Simulation summary

According to PBEsol, c-BP has a calculated smallest direct gap of 3.380 eV. When BP (F-43m) is measured, the smallest direct gap is 4.25 eV (film, photo- and electroreflectance).

At the HSE06@PBE level, Na2HgO2 (space group I4/mmm) shows a calculated smallest direct gap of 3.226 eV.

At the optB88-vdW level, elpasolite K2NaScF6 (space group Fm-3m) shows a calculated smallest direct gap of 7.106 eV.

According to AM05, BaFCl (space group P4/nmm) (on the lattice of SrFCl) has a calculated smallest direct gap of 4.858 eV.

At the PBE0 level, AlAs (+4.5% uniaxial strain along [001]) shows a calculated smallest direct gap of 3.256 eV. In experiments on unstrained AlAs (zincblende, F-43m), the smallest direct gap is 3.03 eV (300 K, excitonic gap, photoluminescence).

At the r2SCANh level, ordered Mg0.5Zn0.5Te (space group P3m1) shows a calculated smallest direct gap of 2.419 eV.

At the HSE06@PBE level, layered LiNbO2 shows a calculated smallest direct gap of 2.439 eV.

According to HSE06@PBE, matlockite-type SrFBr (space group P4/nmm) has a calculated smallest direct gap of 6.402 eV.